Computed values

| formula | symmetry | system | expt. | method | result |
|---|---|---|---|---|---|
| Hg3Bi4Sb2 | P-1 | (001) surface | - | r2SCAN+rVV10 | surface energy γ 0.42 J m⁻² |
| trigonal ZrV<sub>2</sub>O<sub>4</sub> | P3<sub>1</sub>21 | - | - | DFT-r2SCAN | mass density 5.39 g/cc; decomposition energy ΔE<sub>d</sub> (compound minus competing phases) 138 meV/atom; cohesive energy (E<sub>coh</sub>) 6.53 eV atom⁻¹ |
| Hf3Cu4Sn4 | P-43m | (210) surface | - | DFT-r2SCAN | surface energy γ 1.48 J m⁻² |
| orthorhombic magnesium carbonate | Pnma | - | - | DFT-HSE06 | theoretical smallest direct band-gap energy E<sub>g</sub>,dir 6.76 eV |
| monoclinic KCu<sub>2</sub>H<sub>3</sub>P<sub>2</sub>O<sub>8</sub>F<sub>2</sub> | C2/m | - | - | DFT-HSE06 | theoretical smallest direct band-gap energy E<sub>g</sub>,dir 4.28 eV |
| orthorhombic GaTi<sub>2</sub>VO<sub>8</sub> | Pmma | - | - | r2SCAN+rVV10 | bulk modulus 184 GPa |
| Y2Pd5Si2 | P4/mmm | (112) surface | - | DFT-r2SCAN | workfunction 4.21 eV |
| rhombohedral In<sub>4</sub>AlAs<sub>5</sub> | R3m | - | - | the study of doping limits (r2SCAN+rVV10, against HSE06's band edges) | p-type doping limit above the VBM -0.55 eV; n-type dopability limit below the conduction-band minimum (CBM) -0.88 eV |
| GeSi11C12 | P31m | (11-20) surface | - | band alignment in G0W0 (on r2SCAN's bands) | ionization energy (G0W0) 6.65 eV; G0W0 electron affinity 3.14 eV; G0W0 driving force for photocatalytic hydrogen evolution at pH 7 0.88 eV; E(O2/H2O) − E<sub>VBM</sub> (G0W0, pH 7) 1.40 eV; G₀W₀ minimum band-edge margin for overall water splitting at neutral pH on the lowest-energy surface 0.88 eV |
| orthorhombic SrV<sub>10</sub>O<sub>15</sub> | Cmce | - | volume = 10.29 Å³/atom (diffraction) | r2SCAN+U | cell volume per atom 10.7 Å^3/atom |
| cubic Li<sub>2</sub>PtSb | F-43m | (110) surface | - | r2SCAN+rVV10 | surface energy γ 0.92 J m⁻² |
| hexagonal YNb<sub>2</sub>C<sub>3</sub> | P6<sub>3</sub>/mmc | - | - | DFT-r2SCAN | shear elastic modulus 151 GPa; E-modulus 372 GPa |
| trigonal WMo<sub>2</sub>Se<sub>2</sub>S<sub>12</sub> | P312 | (0001) surface, against: water | - | HSE06, as a correction to r2SCAN+rVV10 | ionization potential from the HSE06 hybrid functional 6.13 eV; electron affinity (EA) from the HSE06 hybrid functional 3.83 eV |
| rhombohedral Pd<sub>2</sub>Pt<sub>3</sub> | R-3m | - | - | DFT-r2SCAN | cell volume per atom 15.1 Å^3/atom |
| Cu11Mg2BeInSn5Te20 | I-4 | - | - | DFT-r2SCAN | cell volume per atom 29.1 Å^3/atom |
| Ga5Al4SbAs6P2 | Imm2 | (110) surface | - | DFT-r2SCAN | surface energy γ 0.87 J m⁻² |
| tetragonal Gd<sub>4</sub>Cr<sub>4</sub>SiO<sub>20</sub> | I4<sub>1</sub>/a | - | - | DFT-r2SCAN | theoretical energy gap 2.21 eV |
| hexagonal GaAlTe<sub>2</sub> | P6<sub>3</sub>mc | - | - | DFT-HSE06 | theoretical energy gap 1.23 eV |
| orthorhombic beryllium silicon nitride | Pmc2<sub>1</sub> | - | BeSiN2 (wurtzite, P63mc): density = 3.24 g/cm³ (calculated from lattice parameters, X-ray) | DFT-r2SCAN | mass density 3.26 g/cc; decomposition energy ΔE<sub>d</sub> (compound minus competing phases) -139 meV/atom; cohesive energy (E<sub>coh</sub>) 5.91 eV atom⁻¹ |
| X2 phase YSO | - | - | bulk modulus = 108 GPa (X2, ceramic) | DFT-r2SCAN | bulk modulus 99 GPa |
| Zr2NTe2 | P-3m1 | (0001) surface | - | DFT-r2SCAN | surface energy γ 0.05 J m⁻² |
| hexagonal NaCu<sub>3</sub>Zr<sub>2</sub>O<sub>6</sub> | P6<sub>3</sub>/mcm | (11-20) surface | - | DFT-r2SCAN | surface energy γ 0.86 J m⁻² |
| tetragonal ScFe<sub>2</sub>Sn | I4/mmm | - | - | DFT-r2SCAN | mass density 7.12 g/cc; decomposition energy ΔE<sub>d</sub> (compound minus competing phases) 313 meV/atom; cohesive energy (E<sub>coh</sub>) 4.19 eV atom⁻¹; density of states at the Fermi level 0.90 per eV per atom |
| monoclinic zinc antimony nitride | Cc | - | - | r2SCAN+rVV10 | bulk modulus 153 GPa |
| tetragonal Ba<sub>20</sub>Bi<sub>3</sub>Sc<sub>8</sub>O<sub>28</sub> | P4/mmm | - | - | DFT-r2SCAN | mass density 5.73 g/cc; decomposition energy ΔE<sub>d</sub> (compound minus competing phases) 7 meV/atom; cohesive energy (E<sub>coh</sub>) 5.70 eV atom⁻¹; density of states at the Fermi level 0.06 per eV per atom |
| triclinic Ni<sub>13</sub>Pd<sub>2</sub> | P-1 | (1-11) surface | - | DFT-r2SCAN | surface energy γ 1.98 J m⁻² |
| orthorhombic Ta<sub>6</sub>C<sub>5</sub> | Cmmm | - | - | DFT-r2SCAN | net spin moment 0.00 Bohr magnetons per atom |
| scandium aluminate perovskite | - | (112) surface, against: SiC | - | DFT-r2SCAN | semilocal ionization energy 7.62 eV; semilocal electron affinity χ = E<sub>vac</sub> − E<sub>C</sub> 2.43 eV |
| rhombohedral Ir<sub>3</sub>PtSn<sub>4</sub> | R3 | - | - | DFT-r2SCAN | theoretical energy gap 0.00 eV |
| triclinic Bi<sub>4</sub>Ta<sub>2</sub>O<sub>11</sub> | P-1 | - | - | DFT-HSE06 | ΔE<sub>f</sub> -1.93 eV atom⁻¹ |
| fergusonite lanthanum niobate | C2/c | - | - | DFT-r2SCAN | separation between the self-trapped electron level and the bottom of the conduction band 1.70 eV; self-trapping energy E<sub>ST</sub> for electrons 0.70 eV |
| tetragonal CsSr<sub>2</sub>LaRu<sub>4</sub>Ir<sub>4</sub>Si<sub>4</sub>As<sub>4</sub> | P4/mmm | - | - | DFT-r2SCAN | theoretical energy gap 0.00 eV |